{"compound": "AgO", "space_group": "#133", "method": "r²SCAN", "crystallographic density Dx [g/cm3]": 7.37, "atomization energy per atom [eV per atom]": 2.67, "N(EF) [per eV per atom]": 0.156, "experimental value": "AgO (P21/c): density 7.4 g/cm³ (pycnometer)"}
{"compound": "MgS", "space_group": "F-43m", "system": "N on S's site", "method": "the study of a defect in HSE06 (with r2SCAN's lattice and size correction)", "depth of the defect donor level from the conduction band edge (HSE06 hybrid functional) [eV]": 3.73, "HSE06 defect acceptor level above the VBM [eV]": 1.35, "distance of the deepest charge transition level from the closer band edge, calculated with HSE06 [eV]": 1.35}
{"compound": "(102)-oriented Ca5Ni2Sb surface", "space_group": "#140", "system": "spin-unpolarized", "method": "GGA-PBEsol", "surface energy σ [J m⁻²]": 0.71}
{"compound": "Ge4ScTi", "space_group": "#38", "method": "r²SCAN", "volume per atom [Å³/atom]": 17.2}
{"compound": "rock-salt ZnO", "space_group": "Fm-3m", "system": "Cl on O's site", "method": "a hydrogen-like model (on r2SCAN's band mass)", "remark": "a hydrogen-like estimate", "defect donor level below the conduction band edge [eV]": 0.01, "deepest defect level measured from the nearest band edge [eV]": 0.01}
{"compound": "HgCdTeS", "space_group": "R3m", "system": "interstitial Cu", "method": "a hydrogen-like model (on r2SCAN+rVV10's band mass)", "remark": "a hydrogen-like estimate", "defect donor level below the conduction band edge [eV]": 0.01, "deepest defect level measured from the nearest band edge [eV]": 0.01}
{"compound": "Au9PrZn3", "space_group": "#12", "method": "r²SCAN", "crystallographic density Dx [g/cm3]": 14.94, "energy above the convex hull of competing phases [meV per atom]": 3, "N(EF) [per eV per atom]": 0.33}
{"compound": "delafossite CuO2Sc", "space_group": "#166", "method": "r2SCAN+rVV10", "volume per atom [Å³/atom]": 12.6, "experimental value": "volume 12.75 Å³/atom (diffraction)"}
{"compound": "(011)-oriented Nb3O12Ta2 surface", "space_group": "#60", "method": "r²SCAN", "remark": "perhaps lowered by a distortion", "surface energy σ [J m⁻²]": 0.71}
{"compound": "(111)-oriented Ba2CuS3 surface", "space_group": "#62", "method": "r²SCAN", "surface energy σ [J m⁻²]": 0.54}
{"compound": "BiTh", "space_group": "#225", "method": "r2SCAN+rVV10", "volume per atom [Å³/atom]": 33.7}
{"compound": "(111)-oriented CaO surface", "method": "the study of adsorption in HSE06 (starting from r2SCAN's structures)", "HSE06 adsorption energy of F [eV]": -1.147}
{"compound": "AgAlCd2Te4", "space_group": "#121", "method": "r²SCAN", "modulus of rigidity (G) [GPa]": 15, "elastic modulus [GPa]": 41}
{"compound": "(112)-oriented AlGeMn6 surface", "space_group": "#123", "method": "r²SCAN", "surface energy σ [J m⁻²]": 1.40}
{"compound": "Bi7Ge8TaTe20", "space_group": "#8", "method": "r2SCAN+rVV10", "bulk elastic modulus [GPa]": 31}
{"compound": "AsS5Sc6", "space_group": "#12", "method": "r²SCAN", "modulus of rigidity (G) [GPa]": 60, "elastic modulus [GPa]": 150}
{"compound": "B4HfY", "space_group": "#47", "method": "r²SCAN", "surface energy γ of the lowest-energy face in its most stable termination [J m⁻²]": 1.62, "work function ϕ of the energetically favoured termination of the easiest-to-form crystal face [eV]": 3.12}
{"compound": "BaLi2O7Ta2", "space_group": "#139", "method": "r2SCAN+rVV10", "magnetic moment [μ_B/atom]": 0.00}
{"compound": "honeycomb IrNa2O3", "method": "r²SCAN", "modulus of rigidity (G) [GPa]": 54, "elastic modulus [GPa]": 139}
{"compound": "Ge5Mn12", "space_group": "#155", "method": "r²SCAN", "modulus of rigidity (G) [GPa]": 41, "elastic modulus [GPa]": 103}
{"compound": "Cu9Ge4Sr", "space_group": "#140", "method": "r²SCAN", "magnetic moment [μ_B/atom]": 0.00}
{"compound": "BNaO4Ti", "space_group": "#62", "method": "r²SCAN", "volume per atom [Å³/atom]": 10.8}
{"compound": "hexagonal InGaO3", "space_group": "P63/mmc", "method": "G0W0 from r2SCAN, before the exciton", "calculated Eg (G0W0, no excitonic correction) [eV]": 3.72}
{"compound": "AlCu3", "space_group": "#59", "method": "r²SCAN", "elongation of the Wulff polyhedron": 1.08, "Wulff shape flatness": 1.01, "average surface energy of the equilibrium crystal shape [J m⁻²]": 1.549, "formation energy of a 5-nanometer particle [eV per atom]": -0.050, "sphericity of the Wulff shape": 0.93}